BaCO3 (R3m) by r²SCAN -> Vzz(Ba) 8.95 ×10²¹ V/m², quadrupole asymmetry parameter for barium 0.00, size of the Ba NMR quadrupolar coupling CQ 51.1 MHz, highest zero-field quadrupole resonance frequency of the Ba nuclei 25.5 MHz, Vzz(C) 3.11 ×10²¹ V/m², quadrupole asymmetry parameter for carbon 0.00; vs experiment: BaCO3 (Pnma): field gradient asymmetry 0.33 (for Ba, by nuclear magnetic resonance), quadrupole coupling 17.4 MHz (for Ba, for ¹³⁷Ba, by nuclear magnetic resonance)
Hf2RhV3 (R-3m) by r²SCAN -> ρλ along the worst axis 24.4 ×10⁻¹⁶ Ω m²
Sb2ScTi2Zr (I4mm) by r²SCAN -> second-order elastic constant C11 147 GPa, second-order elastic constant C12 87.4 GPa, second-order elastic constant C13 73.2 GPa, second-order elastic constant C33 201 GPa, second-order elastic constant C44 52.4 GPa, second-order elastic constant C66 110 GPa
CuF6HgK2 (I4/m) by r²SCAN -> nearest-neighbour bond length d(Cu–F) 1.90 Å, nearest-neighbour bond length d(Hg–F) 2.15 Å, nearest-neighbour bond length d(K–F) 2.73 Å